Cs2ClF (P4/mmm) by PET-OMAD-S (machine-learned potential) → average volume per atom 34.9 Å^3/atom
cubic NiCu2Al (F-43m, no. 216) by PBEsol → average volume per atom 11.6 Å^3/atom
monoclinic GaAl2PSb2 (Cm, no. 8) by PET-MAD-S 1.6 (machine-learned potential) → average volume per atom 26.0 Å^3/atom
cubic BN (F-43m, no. 216), under biaxial strain of -1% in the (110) plane by GFN1-xTB (tight binding) → average volume per atom 5.8 Å^3/atom; vs lab value: unstrained BN (F-43m): volume = 5.91 Å³/atom (diffraction)
trigonal GaAlN2 (P3m1, no. 156) by PET-OMAD-S (machine-learned potential) → average volume per atom 10.9 Å^3/atom
body-centered cubic Ag by SCC-DFTB (tight binding) → average volume per atom 19.3 Å^3/atom; vs lab value: Ag (Fm-3m): volume = 16.87 Å³/atom (diffraction)
B2 AgCd by r²SCAN → average volume per atom 18.7 Å^3/atom; vs lab value: volume = 18.46 Å³/atom (diffraction)
monoclinic BaGaSiH (Cm, no. 8) by PET-OMAD-S (machine-learned potential) → average volume per atom 20.0 Å^3/atom; vs lab value: BaGaSiH (P3m1): volume = 21.11 Å³/atom (diffraction)
orthorhombic BaI2 by PBEsol → average volume per atom 40.5 Å^3/atom; vs lab value: volume = 42.18 Å³/atom (diffraction)
C54 TiSi2, under uniaxial strain of +0.75% in the [010] direction by LDA → average volume per atom 13.6 Å^3/atom; vs lab value: unstrained TiSi2 (Fddd): volume = 14.14 Å³/atom (diffraction)
RhO2 (P42/mnm), at 6 GPa by r²SCAN → average volume per atom 10.1 Å^3/atom
Ga2PSb (I-42d) by PBEsol → average volume per atom 23.9 Å^3/atom
trigonal SrAlSiH (P3m1, no. 156) by rev-vdW-DF2 → average volume per atom 18.9 Å^3/atom
NaI (Fm-3m) by PET-OMAD-S (machine-learned potential) → average volume per atom 32.9 Å^3/atom; vs lab value: volume = 33.90 Å³/atom (diffraction)
rock-salt HfN (Fm-3m, no. 225), under biaxial strain of +2% in the (001) plane by SevenNet-0 (machine-learned potential) → average volume per atom 12.0 Å^3/atom; vs lab value: unstrained HfN (Fm-3m): volume = 11.53 Å³/atom (diffraction)
tetragonal W2Si3 (I4/mmm, no. 139) by LDA → average volume per atom 13.5 Å^3/atom